DFT results

- Pb4SnSe3Te2 [No. 8]: PW91 (remark: doubtful: it includes the strain energy of another functional's geometry) formation energy from the elements -0.48 eV/atom
- In2SeS [No. 187]: r²SCAN+D3(BJ) (remark: doubtful: it includes the strain energy of another functional's geometry) formation energy from the elements -0.71 eV/atom
- Ta3Mo3C4Si2 [P-3m1]: SevenNet-l3i5 (machine-learned potential) formation energy from the elements -0.32 eV/atom
- TiNbSi4 [No. 22]: DFT (r2SCAN) (remark: doubtful: it includes the strain energy of another functional's geometry) formation energy from the elements -0.52 eV/atom
- GaAl2BP4 [No. 8]: DFT (r2SCAN) (remark: doubtful: it includes the strain energy of another functional's geometry) formation energy from the elements -0.43 eV/atom
- TaNb4N5 [No. 12]: MACE-MPA-0 (machine-learned potential) formation energy from the elements -0.95 eV/atom
- Pt2Si [I4/mmm]: DFT (r2SCAN) formation energy from the elements -0.77 eV/atom [observed: formation enthalpy -190 kJ/mol (298.15 K, calorimetry)]
- InAl2BSb4 [No. 160]: DFT (LDA) formation energy from the elements 0.17 eV/atom
- AlIn3P4 [Cm]: SCAN (remark: doubtful: it includes the strain energy of another functional's geometry) formation energy from the elements -0.41 eV/atom
- Mg2CdZnTe4 [Cm]: PET-OMAD-S (machine-learned potential) formation energy from the elements -0.60 eV/atom
- NiRuAl5 [No. 160]: PET-OMat-S (machine-learned potential) formation energy from the elements -0.23 eV/atom
- BaAgMn2F7 [Imma]: PBE+U formation energy from the elements -2.98 eV/atom